Computed values

Experiment gives MgS (Fm-3m) a bulk modulus of 78.9 GPa (powder, high-pressure equation of state). PET-MAD-S 1.6 (machine-learned potential) gives wurtzite magnesium sulphide a bulk modulus B of 58 GPa. PET-OMAD-S (machine-learned potential) gives In3Al2As5 (Imm2) a bulk modulus B of 58 GPa. PET-OMat-S (machine-learned potential) predicts that Ga$_4$In$_2$As$_3$N$_3$ (Cm) has a bulk modulus B of 82 GPa. Stillinger-Weber (force field) gives Hg2Zn8SeS5Te4 (R3m) a bulk modulus B of 90 GPa. PET-OMAD-S (machine-learned potential) predicts that SnSi$_4$GeC$_6$ (Cm) has a bulk modulus B of 190 GPa. MACE-MPA-0 (machine-learned potential) predicts that Pb2Cd2SSe3 (Pm) has a bulk modulus B of 45 GPa. PET-OMAD-S (machine-learned potential) gives CsCl-type MgLi a bulk modulus B of 25 GPa. As measured, NaBr (Fm-3m) has a bulk modulus of 20.3 GPa (isothermal, static compression). revPBE predicts that B1 sodium bromide has a bulk modulus B of 16 GPa. PET-MAD-S 1.6+D3(BJ) (machine-learned potential) gives TiCs$_2$BrI$_2$Cl$_3$ (Cm) a bulk modulus B of 13 GPa. MACE-MPA-0 (machine-learned potential) gives Si3C2Ge (Imm2) a bulk modulus B of 154 GPa. PBEsol predicts that HfTiB$_2$ (hafnium titanium boride) (Pmn2$_1$) has a bulk modulus B of 209 GPa. SevenNet-0+D3(BJ) (machine-learned potential) gives Sc$_4$InN$_5$ (scandium indium nitride) (Immm) a bulk modulus B of 193 GPa. rigid-ion Morse (force field) predicts that BaSr2Ti2SnO9 (P3m1) has a bulk modulus B of 162 GPa. PET-OMat-S (machine-learned potential) predicts that MnFeGe$_4$ (manganese iron germanide) (I422) has a bulk modulus B of 105 GPa. SevenNet-l3i5 (machine-learned potential) gives Sc2AlInN4 (Cm) a bulk modulus B of 200 GPa. PBEsol gives Al$_2$ScGaN$_4$ (aluminum scandium gallium nitride) (Cm) a bulk modulus B of 233 GPa. SevenNet-0 (machine-learned potential) gives BiSi2NbO8 (I-4m2) a bulk modulus B of 183 GPa. PET-OMat-S (machine-learned potential) gives CoPt2Ni (Pmmm) a bulk modulus B of 189 GPa. Experiment gives Ag (Fm-3m) a bulk modulus of 100.7 GPa (300 K). PBE predicts that fcc elemental silver has a bulk modulus B of 89 GPa. MACE-MPA-0 (machine-learned potential) gives Ni$_2$GeSi (Pmm2) a bulk modulus B of 157 GPa. PET-OMAD-S+D3(BJ) (machine-learned potential) predicts that Sb$_4$Se$_3$Te$_3$ (C2/m) has a bulk modulus B of 48 GPa. GFN1-xTB (tight binding) predicts that Sn$_2$GeSi (P3m1) has a bulk modulus B of 56 GPa. PBEsol predicts that B3N2P (P3m1) has a bulk modulus B of 253 GPa. WC predicts that zinc-blende SiGe has a bulk modulus B of 82 GPa. EAM (force field) gives the Fe-Co-Pt-Ni compound Fe$_3$CoPtNi (P3m1) a bulk modulus B of 209 GPa. Experimentally, Sb (R-3m) has a bulk modulus of 39.7 GPa. r²SCAN predicts that Sb (Im-3m) has a bulk modulus B of 65 GPa. PET-MAD-S 1.6 (machine-learned potential) gives In4Ga2AsP2Sb3 (P1) a bulk modulus B of 53 GPa. PBE gives Li$_4$AgCl$_5$ (lithium silver chloride) (I4/mmm) a bulk modulus B of 32 GPa. SevenNet-l3i5 (machine-learned potential) predicts that MgCdHg3ZnTe6 (P1) has a bulk modulus B of 36 GPa. EAM (force field) predicts that NiAgCu2 (I-4m2) has a bulk modulus B of 112 GPa. SevenNet-l3i5 (machine-learned potential) gives IrWO$_5$ (iridium tungsten oxide) (Amm2) a bulk modulus B of 192 GPa. PBE+D3(BJ) predicts that Bi$_4$O$_4$BrCl$_3$ (I4mm) has a bulk modulus B of 51 GPa.